DFT results

Task: estimate the HSE06+D3 result for α-CF₄ (No. 15) (under 6 GPa).
Answer: cell volume per atom 9.9 Å³ per atom
When CF4 (C2/c) at ambient pressure is measured, the volume is 13.28 Å³/atom (diffraction).

Q: What does PBEsol give for WAs₂ (No. 36)?
A: The cell volume per atom is 16.8 Å³ per atom.

Q: What does LDA give for CaSnC₂O₆ (No. 148)?
A: The cell volume per atom is 12.4 Å³ per atom.

Task: estimate the r2SCAN result for Ir₄Au₅Ni (No. 123).
Answer: cell volume per atom 15.5 Å³ per atom

Task: estimate the r2SCAN+D3(BJ) result for InGa3Te2Se2 (Cm) (-1% uniaxial strain along [010]).
Answer: cell volume per atom 28.6 Å³ per atom

Q: What does HSE06 give for CdFe₂O₄ (No. 74)?
A: The cell volume per atom is 11.6 Å³ per atom.

Q: What does PBEsol give for ScAl₂Ga₂N₅ (No. 119) (+0.5% biaxial strain parallel to (001))?
A: The cell volume per atom is 11.6 Å³ per atom.

Q: What does r2SCAN give for ScGa₃Al₃N₇ (No. 8) ([010] axis strained uniaxially by -1.5%)?
A: The cell volume per atom is 11.3 Å³ per atom.

Q: What does r2SCAN give for Th3P4-type Hf₃N₄?
A: The cell volume per atom is 10.8 Å³ per atom.
In experiments on it, the volume is 10.75 Å³/atom (diffraction).

Q: What does r2SCAN give for Rb2LaReN4 (I-4) (at 1 GPa)?
A: The cell volume per atom is 20.9 Å³ per atom.

Q: What does SCAN+rVV10 give for L12 Fe₃Ge ([001] axis strained uniaxially by -2%)?
A: The cell volume per atom is 11.9 Å³ per atom.
When unstrained Fe3Ge (P63/mmc) is measured, the volume is 12.21 Å³/atom (diffraction).

Q: What does SevenNet-l3i5+D3(BJ) (machine-learned potential) give for BiAs7O12 (P1)?
A: The cell volume per atom is 14.8 Å³ per atom.

Task: estimate the PBEsol result for Hf₂GaN (No. 166) ([11-20] axis strained uniaxially by -1%).
Answer: cell volume per atom 15.0 Å³ per atom

Q: What does HSE06 give for Na₂LaSbSe₄ (No. 10)?
A: The cell volume per atom is 27.2 Å³ per atom.

Q: What does PBEsol give for WIr₂ (No. 12)?
A: The cell volume per atom is 14.5 Å³ per atom.

Task: estimate the PBEsol result for Ir3B2 (Imma).
Answer: cell volume per atom 11.6 Å³ per atom

Q: What does PBEsol give for PdCu₄ (No. 84)?
A: The cell volume per atom is 12.1 Å³ per atom.
As measured, PdCu4 (P42/m) has a volume of 12.44 Å³/atom (diffraction).

Q: What does HSE06 give for CaZnCdWO₆ (No. 146)?
A: The cell volume per atom is 12.7 Å³ per atom.

Q: What does r2SCAN+D3(BJ) give for C₂₆H₁₂Br₄FeO₂S₁₂ (No. 15) (-1% biaxial strain parallel to (001))?
A: The cell volume per atom is 14.9 Å³ per atom.
In experiments on unstrained C26H12Br4FeO2S12 (C2/c), the volume is 15.47 Å³/atom (296 K, diffraction).

Task: estimate the PBEsol result for Ti2WAl2 (C2/m) (at 10 GPa).
Answer: cell volume per atom 14.7 Å³ per atom

Q: What does SOGGA11 give for Hg₂Cd₃Se₄Te (No. 44) (-1% biaxial strain parallel to (100))?
A: The cell volume per atom is 32.9 Å³ per atom.

Task: estimate the HSE06+D3 result for C9H8BrNO2 (P-1) (at 8 GPa).
Answer: cell volume per atom 8.0 Å³ per atom
Experiment gives C9H8BrNO2 (P-1) at ambient pressure a volume of 11.08 Å³/atom (296 K, diffraction).

Q: What does SevenNet-0 (machine-learned potential) give for MgTi₃Fe₄ (No. 166)?
A: The cell volume per atom is 13.2 Å³ per atom.

Q: What does r2SCAN give for Ti₂MnPt₂CuAl₂ (No. 115)?
A: The cell volume per atom is 14.0 Å³ per atom.